DFT results

| crystal | symmetry | system | method | remark | result | measured |
|---|---|---|---|---|---|---|
| gamma-cuprous bromide (110) surface | - | d_slab = 11.9 Å | RPBE | - | ionization energy 5.3 eV | - |
| Mo4Se3S5 | Cm, #8 | neutral Mo-site vacancy (V_{Mo}) (site 1 of 4), 24-atom simulation cell, with respect to the elemental phases | LDA | doubtful: it includes the strain energy of another functional's geometry | E_f 5.7 eV | - |
| SiO2 (silicon dioxide) | Cc, #9 | - | SevenNet-l3i5 (machine-learned potential) | - | heat of formation -2.8 eV/atom | formation enthalpy = -907.4 kJ/mol (298.15 K, assessed thermochemical data) |
| YZrCl2 | - | two-dimensional crystal | GGA-PBE | doubtful | average DOS within approximately ±0.4 eV of the Fermi level 0.663 states/eV per atom | - |
| ScTaC2 | R-3m | (11-20) surface, 4.8 Å film | GGA-PBE | - | E_vac − EF 3.9 eV | - |
| Sb2SSeTe | R3m, #160 | two-dimensional crystal, 1L | PBE+D3(BJ) | - | cleavage energy Ecl 0.5 J/m² | - |
| Mo4SSe7 | P3m1 | neutral Se-on-Mo antisite (site 4 of 4), 36-atom cell, from the pure elements | LDA | doubtful: it includes the strain energy of another functional's geometry | E_f 4.8 eV | - |
| Pt3TeSe5 | Cm | neutral Te-on-Se antisite (site 3 of 5), 27-atom cell | PBE+D3(BJ) | - | average DOS within approximately ±0.4 eV of the Fermi level 0.301 states/eV per atom | - |
| CdZnTe2 | R3m, #160 | neutral Cd-site vacancy (V_{Cd}), 28-atom simulation cell | GGA-PBE | doubtful: the moment doesn't fit the electron count, so bands are partly filled on this k-mesh | net spin magnetic moment per cell 0.742 μ_B; largest atomic spin magnetic moment 0.075 μ_B | - |
| BaCaTi2O6 | Amm2, #38 | Sr replacing Ba (Sr_{Ba}), on 1 of 4 sublattice sites | GGA-PBEsol | - | substitutional energy -0.2 eV | - |
| CoCuSi4 (11-20) surface | R-3m, #166 | d_slab = 7.8 Å | r²SCAN | - | E_vac − EF 4.6 eV | - |
| CsRbW4O12 | F-43m, #216 | - | LDA | - | theoretical density 7.028 g/cc; avg. NN distance rNN 2.064 Å; lattice constant a 10.27 Å; mean Cs–neighbor distance (6 nearest neighbors) 3.232 Å; mean Rb–neighbor distance (6 nearest neighbors) 3.222 Å | - |